Simulation summary

## tetragonal GeHgNa2S4 [I-4]
r2SCAN results
cell volume per atom: 25.1 Å³/atom

## La3Si2O [C2/c]
r2SCAN results
cell volume per atom: 25.3 Å³/atom

## trigonal CGaS2Zr2 [P-3m1]
r2SCAN results
cell volume per atom: 17.3 Å³/atom

## O4SiZn2-IV
r2SCAN results
cell volume per atom: 11.5 Å³/atom
experiment: O4SiZn2 (R-3): volume = 12.46 Å³/atom (diffraction)

## Cu16MnB15S32 [P-4]
r2SCANh results
cell volume per atom: 14.4 Å³/atom

## Ba2SrIn2O6 [I4/mmm], no spin
HSE06 results
cell volume per atom: 16.5 Å³/atom

## rhombohedral F3K4 [R-3m]
r2SCAN results
cell volume per atom: 24.2 Å³/atom

## HgCd4Te5 [R3m]
r2SCAN+rVV10 results
cell volume per atom: 34.6 Å³/atom

## Ag3BiF6 [P21/c]
r2SCAN+rVV10 results
cell volume per atom: 15.3 Å³/atom

## rhombohedral Cs2F6GaIn [R-3m]
r2SCAN results
cell volume per atom: 20.8 Å³/atom

## monoclinic Al2O4Sr [C2]
r2SCAN results
cell volume per atom: 13.8 Å³/atom
experiment: Al2O4Sr (P21): volume = 13.71 Å³/atom (diffraction)

## orthorhombic Ca5Ge3Lu [Imm2]
PBEsol results
cell volume per atom: 28.7 Å³/atom

## tetragonal AgSe5Ta35Te5 [I4]
r2SCAN+rVV10 results
cell volume per atom: 20.2 Å³/atom

## CuZnAl2Si3BN8 [P-4]
HSE06 results
cell volume per atom: 9.4 Å³/atom

## hexagonal Al2LiNi [P63/mmc]
r2SCAN results
cell volume per atom: 13.8 Å³/atom

## cubic Hf13N16Ta3 [Pm-3m]
r2SCAN results
cell volume per atom: 11.4 Å³/atom

## orthorhombic MgO3Th [Pnma]
r2SCAN results
cell volume per atom: 12.3 Å³/atom

## Sr7Sn23Sb2O32 [P1]
HSE06 results
cell volume per atom: 18.9 Å³/atom

## BaPtO3 [P63/mmc]
r2SCAN results
cell volume per atom: 15.3 Å³/atom

## rhombohedral Al3CuLu2 [R-3m]
r2SCAN results
cell volume per atom: 18.2 Å³/atom

## B2 PdCu [Pm-3m]
r2SCAN results
cell volume per atom: 13.2 Å³/atom
experiment: volume = 13.34 Å³/atom (diffraction)

## orthorhombic Be2CuGaHgTe5 [C2221]
r2SCAN+rVV10 results
cell volume per atom: 26.6 Å³/atom

## monoclinic Cl5Cu2Ru [Cm]
revTPSS results
cell volume per atom: 21.0 Å³/atom

## hexagonal C8Ge2W2Zr7 [P63/mmc]
LDA results
cell volume per atom: 13.0 Å³/atom